DFT results

We ran LDA on Mg$_3$Zn$_3$SSe$_5$ [Cm] (1 + 1 superlattice) (remark: doubtful: it includes the strain energy of another functional's geometry) and found that its formation energy from the elements is -0.9 eV atom⁻¹.
We ran PBEsol on LaYCF [R3m] (1 + 1 superlattice) and found that its volume per atom is 17 Å³ per atom.
When NbPbS$_2$ [P6$_3$/mmc] is calculated with SCAN, the density of states within about 0.4 eV of the Fermi energy is 0.324 states/eV per atom.
When EuIn2Ge2 [P4mm] is calculated with PBE, the net magnetization is 1.4 Bohr magnetons per atom.
We ran MS2 on Hf$_5$Nb [Cm] (remark: doubtful: it includes the strain energy of another functional's geometry) and found that its formation energy from the elements is 0.1 eV atom⁻¹.
When an ultrathin sheet of ordered In$_{0.5}$Ga$_{0.5}$S (two layers, turned 180°, S over a hollow) is calculated with HSE06 (remark: doubtful), the ionization energy is 6.8 eV.
When InAlPSb [P3m1] is calculated with SevenNet-0 (machine-learned potential), the volume per atom is 28 Å³ per atom.
We ran PBE+D3(BJ) on W2ReMoSe8 [P-6m2] (2 + 2 superlattice) and found that its volume per atom is 20 Å³ per atom.
When Hf2WMoSi4 [Pmm2] is calculated with PET-MAD-S 1.6 (machine-learned potential), the volume per atom is 16 Å³ per atom.
We ran LDA on an ultrathin sheet of GeSb$_2$Se$_4$ (two layers, parallel, Se over Sb) (remark: doubtful) and found that its electron work function is 4.6 eV.
We ran rVV10 on an ultrathin sheet of GaSe (two layers, turned 180°, Se over Ga) and found that its E$_{vac}$ − E$_{CBM}$ is 4.2 eV.
We ran PBE on Li$_2$NbBiO$_6$ [R-3] (1 + 1 superlattice) and found that its formation energy from the elements is -1.9 eV atom⁻¹.
Measurements on ZrFe2 (Fd-3m) find an ordered moment of 2.11 μB (single crystal, for Fe, 4.2 K, polarized and unpolarized neutron diffraction). We ran SCAN on C15 ZrFe$_2$ [Fd-3m] and found that its density of states within about 0.4 eV of the Fermi energy is 0.624 states/eV per atom, its degree of spin polarisation around E$_F$ is -13.85 % and its highest spin moment of any atom is 2.166 μB.
We ran LDA on Sn$_2$S$_2$TeSe [P3m1] (2 + 2 superlattice) and found that its density of states within about 0.4 eV of the Fermi energy is 0.275 states/eV per atom.
When PdBr$_2$ [R-3m] is calculated with LDA (VWN) (remark: doubtful), the density of states within about 0.4 eV of the Fermi energy is 1.327 states/eV per atom.
We ran r2SCAN on CaBrCl [P2$_1$2$_1$2] (2 + 2 superlattice) and found that its effective mass of electrons is 0.88 m₀.
When NiPtAg$_2$Cu$_4$ [P4/mmm] (1 + 1 superlattice) is calculated with r2SCAN, the density of states within about 0.4 eV of the Fermi energy is 0.376 states/eV per atom.
When ordered Hf$_{0.25}$Zr$_{0.75}$N [Cmmm] is calculated with MACE-MPA-0 (machine-learned potential), the volume per atom is 12 Å³ per atom.
When NaLiNb$_2$O$_6$ [R3] (1 + 1 superlattice) is calculated with vdW-DF-C09, the volume per atom is 11 Å³ per atom.
When LaScAl$_2$O$_6$ [P4/mmm] (2 + 2 superlattice) is calculated with r2SCAN, the formation energy from the elements is -3.4 eV atom⁻¹.
When Sc [Fm-3m] is calculated with PBEsol, the density of states within about 0.4 eV of the Fermi energy is 1.914 states/eV per atom.
When LaYRh$_2$As$_2$ [Imm2] (1 + 1 superlattice) is calculated with r2SCAN, the density ρ is 7.697 g/cc, the average nearest-neighbor distance is 2.652 Å, the unit cell dimension a is 4.084 Å, the b-axis lattice constant is 4.097 Å, the lattice parameter c is 15.05 Å and the mean interatomic distance between lanthanum and its 12 nearest neighbouring atoms is 3.195 Å.
We ran revPBE on TaMoW$_6$ [R-3m] (1 + 1 superlattice) and found that its density of states within about 0.4 eV of the Fermi energy is 0.435 states/eV per atom.
When ordered GaAs$_{0.5}$P$_{0.5}$ [P-4m2] (3 + 3 superlattice) is calculated with GFN1-xTB (tight binding), the volume per atom is 23 Å³ per atom.